{"compound": "ZrSiO4", "space_group": "I41/amd", "method": "r2SCAN", "calculated Eg^dir [eV]": 5.46}
{"compound": "rhombohedral Sr3(AsO4)2", "space_group": "R-3m", "method": "HSE06", "calculated Eg^dir [eV]": 6.27}
{"compound": "rhombohedral Ca3Al2O6", "space_group": "R-3", "method": "PBE0", "calculated Eg^dir [eV]": 5.72, "crystal density [g/cm3]": 2.97, "energy relative to competing phases [meV/atom]": 69, "experiment": "Ca3Al2O6 (Pa-3): density = 3.04 g/cm³ (293 K)"}
{"compound": "monoclinic Ca3UO6", "space_group": "P2_1/c", "method": "HSE06", "calculated Eg^dir [eV]": 4.19, "calculated electronic band gap Eg with SOC included [eV]": 3.87, "crystal density [g/cm3]": 5.35, "energy relative to competing phases [meV/atom]": 37}
{"compound": "calcium-ferrite-type CaGa2O4", "space_group": "Pnma", "method": "r2SCAN0", "calculated Eg^dir [eV]": 6.66, "crystal density [g/cm3]": 5.75, "energy relative to competing phases [meV/atom]": 11}
{"compound": "Cd3TeO6", "space_group": "P21/c", "method": "HSE06", "calculated Eg^dir [eV]": 2.44, "crystal density [g/cm3]": 7.41, "energy relative to competing phases [meV/atom]": 26}
{"compound": "orthorhombic Sr2CdP2", "space_group": "Cmc2_1", "method": "HSE06", "calculated Eg^dir [eV]": 1.62, "calculated electronic band gap Eg with SOC included [eV]": 1.61, "crystal density [g/cm3]": 4.29, "energy relative to competing phases [meV/atom]": -67}
{"compound": "cubic KNa2Sb", "space_group": "Fm-3m", "method": "HSE06", "calculated Eg^dir [eV]": 1.41, "experiment": "band gap = 1.0 eV (cubic, AlCu2Mn type, p-type)"}
{"compound": "tetragonal ordered In0.75Ga0.25P", "space_group": "I-42m", "method": "r2SCAN", "calculated Eg^dir [eV]": 1.26, "experiment": "In0.75Ga0.25P (P63mc): band gap = 1.6 eV (nanostructure, 10 K, photoluminescence assigned to band-to-band emission)"}
{"compound": "hexagonal GaTe", "space_group": "P6_3/mmc", "method": "HSE06", "calculated Eg^dir [eV]": 1.80, "crystal density [g/cm3]": 4.93, "experiment": "GaTe (P63/mmc): smallest direct gap = 1.45 eV (film, optical transmission); GaTe (monoclinic, C2/m): density = 5.44 g/cm³"}
{"compound": "tetragonal Ag2MgSiO4", "space_group": "I-4", "method": "HSE06", "calculated Eg^dir [eV]": 2.81}
{"compound": "PbFCl-type BaBrF", "method": "r2SCAN", "calculated Eg^dir [eV]": 5.41, "experiment": "optical gap = 7.6 eV (excitation spectrum threshold)"}